Calculated properties

At the PET-MAD-S 1.6 (machine-learned potential) level, Nb$_{2}$Mo$_{2}$CAs$_{3}$ in P3m1 (remark: without LO-TO splitting) shows a maximum zone-center phonon frequency (no LO-TO splitting) of 524 1/cm.
According to MACE-MPA-0 (machine-learned potential), Fe$_{4}$Pd in Fmmm (remark: without LO-TO splitting) has a maximum zone-center phonon frequency (no LO-TO splitting) of 261 1/cm.
At the PET-MAD-S 1.6 (machine-learned potential) level, Hf3PtS8 in R-3m (remark: without LO-TO splitting) shows a maximum zone-center phonon frequency (no LO-TO splitting) of 342 1/cm.
At the DFT (PBE) level, Ca$_{2}$AuAs in Fm-3m (biaxial ε$_{∥}$ = +3%, (110) plane) (remark: without LO-TO splitting) shows a maximum zone-center phonon frequency (no LO-TO splitting) of 190 1/cm.
According to PET-OMat-S+D3(BJ) (machine-learned potential), ZnHgI$_{4}$ in P-4m2 (biaxial ε$_{∥}$ = +2.4%, (001) plane) (remark: without LO-TO splitting) has a maximum zone-center phonon frequency (no LO-TO splitting) of 187 1/cm.
In the lab, CdS (F-43m) shows a highest zone-centre phonon of 246 cm⁻¹ (film, 4.1 nm, 100 K, in situ resonant Raman). According to r2SCAN meta-GGA, rock-salt cadmium sulfide in Fm-3m (remark: without LO-TO splitting) has a maximum zone-center phonon frequency (no LO-TO splitting) of 139 1/cm.
At the DFT (PBEsol) level, half-Heusler NbCoSb in F-43m (biaxial ε$_{∥}$ = +1.6%, (001) plane) (remark: without LO-TO splitting) shows a maximum zone-center phonon frequency (no LO-TO splitting) of 223 1/cm.
At the GFN1-xTB (tight binding) level, TaSi$_{4}$C$_{5}$ in Cm (remark: without LO-TO splitting) shows a maximum zone-center phonon frequency (no LO-TO splitting) of 791 1/cm.
According to MACE-MPA-0 (machine-learned potential), Eu2AgCuSb2 in P-6m2 (remark: without LO-TO splitting) has a maximum zone-center phonon frequency (no LO-TO splitting) of 175 1/cm.
According to DFT (PBEsol), B2 RuAl in Pm-3m (+2% biaxial strain in the (111) plane, other dimensions held) (remark: without LO-TO splitting) has a maximum zone-center phonon frequency (no LO-TO splitting) of 315 1/cm.
At the PET-MAD-S 1.6 (machine-learned potential) level, Sn$_{3}$CGe$_{2}$ in Cm (remark: without LO-TO splitting) shows a maximum zone-center phonon frequency (no LO-TO splitting) of 550 1/cm.
When MoO3 (Pnma) is measured, the highest zone-centre phonon is 996 cm⁻¹ (298 K, b_u Mo-O1 stretch, infrared spectroscopy). According to r2SCAN meta-GGA, MoO3 in Pm-3m (remark: without LO-TO splitting) has a maximum zone-center phonon frequency (no LO-TO splitting) of 528 1/cm.